First-principles data

formula, symmetry, functional, volume per atom [Å3/atom], experimental value
chalcopyrite LiInS2, -, r²SCAN, 22.8, LiInS2 (Pna21): volume 22.43 Å³/atom (diffraction)
hexagonal SiSn, "P-6m2, no. 187", r²SCAN, 27.1, -
Cs2Rb2BeAsP, R3m, r²SCAN, 39.9, -
rhombohedral CdHgZn2Se4, "R3m, no. 160", r²SCAN, 25.9, -